tetragonal ZrV<sub>2</sub>Ga<sub>4</sub> [I4/mmm] / DFT (r2SCAN) / theoretical VBM–CBM gap: 0.0 eV
monoclinic Ca<sub>5</sub>GeBr<sub>12</sub> [C2/m] / hybrid DFT (HSE06) / theoretical VBM–CBM gap: 4.5 eV
orthorhombic KSb(NO<sub>3</sub>)F<sub>3</sub> [Pbca] / hybrid DFT (HSE06) / theoretical VBM–CBM gap: 4.8 eV
Zr2Pd9In [I4mm] / DFT (r2SCAN) / theoretical VBM–CBM gap: 0.0 eV
cubic NiRuZnGe [F-43m] / hybrid DFT (HSE06) / theoretical VBM–CBM gap: 0.0 eV
orthorhombic LiRh<sub>2</sub>Zn<sub>3</sub> [Cmmm] / DFT (r2SCAN) / theoretical VBM–CBM gap: 0.0 eV
Mo3Fe8Ir [P3m1] / DFT (r2SCAN) / theoretical VBM–CBM gap: 0.0 eV
cubic K<sub>2</sub>AcIO<sub>6</sub> [Fm-3m] / hybrid DFT (HSE06) / theoretical VBM–CBM gap: 4.6 eV
triclinic Li<sub>4</sub>BaB<sub>2</sub>N<sub>4</sub> [P-1] / DFT (r2SCAN) / theoretical VBM–CBM gap: 3.6 eV
orthorhombic BiCuPtSe<sub>3</sub> [P2<sub>1</sub>2<sub>1</sub>2<sub>1</sub>] / hybrid DFT (HSE06) / theoretical VBM–CBM gap: 1.0 eV
monoclinic C<sub>17</sub>H<sub>16</sub>ClCuN<sub>3</sub>O<sub>2</sub> [P2<sub>1</sub>] / hybrid DFT (HSE06) / theoretical VBM–CBM gap: 2.9 eV
AlTi2VO6 [P1] / hybrid DFT (HSE06) / theoretical VBM–CBM gap: 1.6 eV
triclinic Eu<sub>3</sub>UO<sub>7</sub> [P-1] / hybrid DFT (HSE06) / theoretical VBM–CBM gap: 0.1 eV
orthorhombic BaSrMgAsP [Cmc2<sub>1</sub>] / hybrid DFT (HSE06) / theoretical VBM–CBM gap: 1.6 eV
triclinic NaHg<sub>2</sub>GaCl<sub>4</sub> [P1] / r2SCAN+rVV10 / theoretical VBM–CBM gap: 2.7 eV
Sr4BiSbN [Cmcm] / hybrid DFT (HSE06) / theoretical VBM–CBM gap: 0.0 eV
orthorhombic Co<sub>2</sub>Ni [Cmcm] / hybrid DFT (HSE06) / theoretical VBM–CBM gap: 0.0 eV
monoclinic Y<sub>2</sub>NiF<sub>8</sub> [C2/m] / r2SCAN+U / theoretical VBM–CBM gap: 5.2 eV
rhombohedral RbNa<sub>2</sub>SbF<sub>6</sub> [R3] / hybrid DFT (HSE06) / theoretical VBM–CBM gap: 6.0 eV
triclinic NaPdH<sub>2</sub>F<sub>8</sub> [P-1] / hybrid DFT (HSE06) / theoretical VBM–CBM gap: 1.6 eV
triclinic C<sub>14</sub>H<sub>15</sub>FO<sub>3</sub>S [P-1] / hybrid DFT (HSE06) / theoretical VBM–CBM gap: 4.4 eV
trigonal Bi<sub>3</sub>TeCl<sub>7</sub> [P3m1] / hybrid DFT (HSE06) / theoretical VBM–CBM gap: 3.1 eV
monoclinic Na<sub>3</sub>Ac<sub>2</sub>NpTe<sub>6</sub> [C2/m] / hybrid DFT (HSE06) / theoretical VBM–CBM gap: 2.0 eV
3R-molybdenum(IV) selenide [R3m] / GW (G₀W₀@r2SCAN) / theoretical VBM–CBM gap: 1.3 eV; vs measured: MoSe2 (R3m): optical gap 1.54 eV (nanostructure, 1 layer, photoluminescence)